First-principles data

compound & space group & case & theory & remark & result & experiment \\
\hline
In3AlO6 & R3 & neutral In vacancy (site 2 of 3), 40-atom cell & DFT (LDA) & - & average outward displacement of the defect's nearest neighbors 0.162 Å; displacement d$_{max}$ of the most displaced host atom 0.339 Å & - \\
CsRb$_6$Na$_5$O$_{12}$ & Pmm2, #25 & - & PBE+D3 & doubtful: the cell and its end members may not have kept one structure & enthalpy of mixing ΔH$_{mix}$ from the Pmmn end members CsRbO$_2$ and RbNaO$_2$ 22.38 meV/atom & - \\
ordered Ge$_{0.5}$Si$_{4.5}$C$_2$ & Cm, #8 & neutral missing silicon atom (site 5 of 9), supercell size: 42 atoms & DFT (r2SCAN) & doubtful: the result may have an error that comes from the set-up or the analysis & average outward displacement of the defect's nearest neighbors 0.321 Å & - \\
chlorargyrite (AgCl) & - & (001) surface plane, 8.4 Å thick & DFT-PBE & - & electron affinity (EA) 4.43 eV & AgCl (Fm-3m): electron affinity 3 eV \\
MnP-type NiSi(100) surface & Pnma, #62 & 5.0 Å thick & MACE-MPA-0 (machine-learned potential) & - & surface energy σ 1.99 J m⁻² & - \\
TiO$_2$(B) & C2/m, #12 & (001) surface plane, 6.3 Å thick & DFT-PBE & - & surface energy σ 0.39 J m⁻² & TiO2 (rutile, P42/mnm): mean surface energy 2.2 J/m² (anhydrous surface) \\
BaTe & - & (110)-oriented film, thickness ≈ 10 Å, Sr substituted for the outermost Ba & DFT-PBEsol & - & ionisation energy 4.36 eV & - \\
Mg$_3$Au & P6$_3$/mmc, #194 & - & DFT (LDA) & - & DOS within ~0.2 eV of E$_F$ 0.282 states/eV per atom & - \\
Zr$_3$GeO$_8$ & I$\bar{4}$2m, #121 & - & DFT-PBEsol & - & volume per atom 10.9 Å³/atom & volume 10.91 Å³/atom (diffraction) \\
ordered Mg$_{0.5}$Cd$_{0.5}$Se$_{0.25}$Te$_{0.75}$ & Pmmm, #47 & neutral missing selenium atom, vs. pure elements, 32 atoms/cell & r2SCAN+D3(BJ)-ATM & doubtful: it includes the strain energy of another functional's geometry & defect formation enthalpy ΔH$_f$ 2.80 eV & - \\
Li4SeSO8 & P-1, #2 & - & DFT-PBEsol & - & enthalpy of mixing ΔH$_{mix}$ from the P21/c end members Li$_2$SO$_4$ and Li$_2$SeO$_4$ 2.564 meV/atom & - \\
VB2 & Cmmm & - & LAK & - & DOS within ~0.4 eV of E$_F$ 0.354 states/eV per atom & - \\
NaLaHfSnO$_6$ & I$\bar{4}$, #82 & - & SCAN & doubtful: it includes the strain energy of another functional's geometry & enthalpy of mixing ΔH$_{mix}$ from the I$\bar{4}$2m end members NaLaHf$_2$O$_6$ and NaLaSn$_2$O$_6$ -10.03 meV/atom & - \\
Pb$_3$SeTe$_2$(110) surface & I4/mmm, #139 & 12.7 Å thick & PBE+rVV10L & - & electron affinity (EA) 3.61 eV & - \\
HfTiN & Cmmm, #65 & neutral missing titanium atom, supercell size: 24 atoms & DFT-PBEsol & - & average outward displacement of the defect's nearest neighbors 0.029 Å; displacement d$_{max}$ of the most displaced host atom 0.130 Å & - \\
In5As3Sb2 & Imm2 & (100) surface, 9.0 Å film & DFT (LDA) & - & electron affinity (EA) 4.17 eV & - \\